DFT results

[HSEsol] alpha-GeTe: volume = 27 Å³ per atom [experimental value: GeTe (Fm-3m): volume = 27.16 Å³/atom (diffraction)]